Computed values

With vdW-DF-cx, we obtain for monoclinic intermetallic FeCo2Ni5 (Pm) (remark: doubtful: it includes the strain energy of another functional's geometry) a ΔH_f of -0.02 eV/atom.
Calculations on a barium-on-potassium substitution (6-fold site) in orthorhombic Rb2K2OBr2 (Imm2) (Ba doping level: 25%) with LAK (remark: doubtful) yield a total spin moment per cell of 0.043 Bohr magnetons and a maximum atom-resolved spin moment of 0.002 Bohr magnetons.
With DFT-r2SCAN, we obtain for Al2PAs (R3m) a directionally averaged hole effective mass (harmonic mean) of 0.301 m₀.
Calculations on orthorhombic ordered Sn0.0625Ge0.0625Si0.875 (Amm2) with DFT-PBEsol yield a Sn–neighbour distance averaged over the 4 closest atoms of 2.536 Å.
Calculations on the (110) CsCl-type TiFe surface (10.3 Å thick) with DFT-PBEsol (remark: doubtful) yield a γ_surf of 2.89 J/m².
Calculations on triclinic Al5InP3As3 (P1) with DFT-PBEsol (remark: doubtful: it includes the strain energy of another functional's geometry) yield a ΔH_f of -0.45 eV/atom.
Calculations on a neutral zinc-on-magnesium antisite defect in orthorhombic ordered Mg0.5Zn0.5F2 (Cmmm) (relative to the pure elements, supercell of 24 atoms) with DFT (LDA) yield a ΔE_f of 3.96 eV.
Calculations on Si substituting for N (next to 2 Ga and 2 In) in In2GaN2As (C2) (1 in 10) with SevenNet-0 (machine-learned potential) yield an energy of substitution of 0.53 eV.
Calculations on a nanosheet of trigonal Zn2NCl (P3m1) (4L) with PET-OMAD-S+D3(BJ) (machine-learned potential) yield a cleavage energy E_cl of 0.50 J/m².
Calculations on orthorhombic VOCl (Pmmn) with DFT (LDA) yield a density of states within about 0.2 eV of the Fermi energy of 0.863 states/eV per atom, a spin polarization P close to the Fermi level of 98.69 % and a maximum atom-resolved spin moment of 1.855 Bohr magnetons. As measured, it has an ordered moment of 1.3 μB (for V, 2 K, neutron powder diffraction).
Calculations on P substituting for N in TaN (P63/mmc) (1 in 18) with DFT-r2SCAN yield a lattice parameter a of 2.979 Å, a cell length c of 5.698 Å, a ⟨d_NN⟩ (dopant site, 6-fold coordination) of 2.344 Å and a ΔV/V (per-atom volumes) of 2.867 %.
Calculations on a tantalum-on-niobium substitution in a sheet of NbSSe (with 14.3% tantalum and +1% equibiaxial strain in the sheet plane) with DFT-PBE (remark: doubtful) yield a density of states within about 0.4 eV of the Fermi energy of 0.689 states/eV per atom.